DFT results

PBEsol predicts that Ca2LaTaO6 (Pmm2) has a volume per atom of 16.9 Å^3/atom. r2SCAN+rVV10 predicts that FePd2Pt (Pmmm, no. 47) has a volume per atom of 14.4 Å^3/atom. PBE gives Pb2HfRuO6 (C2/m) a volume per atom of 13.3 Å^3/atom. PBEsol predicts that NaMg4Sc (F-43m, no. 216) has a volume per atom of 24.7 Å^3/atom. LDA gives W4MoN5 (P-6m2) a volume per atom of 9.9 Å^3/atom. Experiment gives unstrained LaGaO3 (R-3c) a volume of 11.91 Å³/atom (diffraction). r2SCAN+D4 predicts that rhombohedral perovskite lanthanum gallate (+0.75% uniaxial strain parallel to [0001]) has a volume per atom of 11.7 Å^3/atom. PBEsol+D3(BJ) predicts that ordered In0.5Al0.5As (P3m1, no. 156) has a volume per atom of 25.1 Å^3/atom. rev-vdW-DF2 predicts that HgSn2ZnO4 (P4mm) has a volume per atom of 16.0 Å^3/atom. In experiments on CoFe (Pm-3m), the volume is 11.66 Å³/atom (diffraction). rSCAN gives CsCl-type CoFe a volume per atom of 11.3 Å^3/atom. As measured, Ru (P63/mmc) at ambient pressure has a volume of 13.55 Å³/atom (diffraction). EAM (force field) gives hcp ruthenium (at a pressure of 7.5 GPa) a volume per atom of 13.4 Å^3/atom. PBEsol predicts that TiNbRu4IrAl3 (Amm2, no. 38) has a volume per atom of 14.0 Å^3/atom. Experiment gives unstrained PbFCl (P4/nmm) a volume of 20.31 Å³/atom (diffraction). PET-OMAD-S (machine-learned potential) gives matlockite (PbFCl) (P4/nmm) (-3% biaxial strain in the (100) plane) a volume per atom of 19.3 Å^3/atom. When unstrained VSi2 (P6422) is measured, the volume is 12.82 Å³/atom (diffraction). PBEsol gives C40 VSi2 (P6422) (-2.4% uniaxial strain along [11-20]) a volume per atom of 12.3 Å^3/atom. r2SCAN predicts that Ag2CuSn (P3m1, no. 156) (at a pressure of 5 GPa) has a volume per atom of 17.2 Å^3/atom. When SnO2 (P42/mnm) is measured, the volume is 11.92 Å³/atom (diffraction). r2SCAN predicts that tin dioxide (P3_221, no. 154) has a volume per atom of 16.7 Å^3/atom. PBE gives ordered Cd0.5Zn0.5WO4 (P2, no. 3) (-1.2% uniaxial strain parallel to [100]) a volume per atom of 12.3 Å^3/atom. PET-OMat-S (machine-learned potential) gives ordered Hf0.25Zr0.25Ti0.5Si2 (Amm2, no. 38) (-1% equibiaxial strain in (001)) a volume per atom of 15.3 Å^3/atom. SevenNet-l3i5 (machine-learned potential) gives RbLiTa2O6 (R32) a volume per atom of 12.8 Å^3/atom. When SiO2 (P42/mnm) is measured, the volume is 7.76 Å³/atom (diffraction). AM05 gives stishovite (silica) a volume per atom of 7.9 Å^3/atom. PBE predicts that TaMo3As4 (P-6m2, no. 187) has a volume per atom of 16.7 Å^3/atom. PET-OMat-S+D3(BJ) (machine-learned potential) predicts that ordered GaAs0.75P0.25 (P-43m, no. 215) has a volume per atom of 22.2 Å^3/atom. LDA gives Pb5C3Ge2 (P3m1, no. 156) (at a pressure of 1 GPa) a volume per atom of 21.1 Å^3/atom. Measurements on CaGa2Se4 (Fddd) find a volume of 25.00 Å³/atom (diffraction). LDA predicts that CaGa2Se4 (I-4) has a volume per atom of 24.6 Å^3/atom. In the lab, GaN (P63mc) shows a volume of 11.52 Å³/atom (diffraction). GFN1-xTB (tight binding) predicts that zinc-blende gallium nitride (F-43m, no. 216) has a volume per atom of 12.9 Å^3/atom.